First-principles data

| crystal | space group | case | method | remark | computed VBM–CBM gap [eV] | lab value |
|---|---|---|---|---|---|---|
| PdCuAu6 | I4/mmm, No. 139 | - | WC | - | 0.00 | - |
| CsRuO3 | R-3m, No. 166 | - | HSE | - | 0.00 | - |
| RuCu3Al6 | P3m1 | +1.2% shear strain between [1-100] and [0001] | HSE | - | 0.00 | - |
| Cs3MnCl5 | I4/mcm, No. 140 | - | r²SCAN | - | 4.09 | - |
| HfTi2Se6 | P-31c, No. 163 | - | HSE06+D3(BJ) | doubtful | 0.35 | - |
| Ti3Ag3Pt2 | R-3m, No. 166 | - | PBEsol+SOC | - | 0.00 | - |
| C7H8S | P21 | +1.2% biaxial strain in the (010) plane | M08-HX | - | 6.73 | - |
| Ba3SrTa2O9 | P63/m | +2.4% biaxial strain in the (0001) plane, other dimensions held | HSE | - | 5.62 | - |
| ScZrTaO6 | P42nm | - | GGA-PBEsol | - | 3.32 | - |
| fergusonite LaNbO4 | C2/c | +2.25% shear strain between [100] and [010] | r²SCAN+D3(BJ)-ATM+SOC | - | 4.42 | LaNbO4 (C2/c): optical gap 4.35 eV (from a fit that allows for excitons, at an unstated temperature, by diffuse reflectance, on a powder) |
| MgTiIrAl | F-43m | - | vdW-DF-cx | - | 0.92 | - |
| TaAg2Al2Ge | I4/mmm | on the lattice of TaNi2Al2Ge | MS0 | - | 0.00 | - |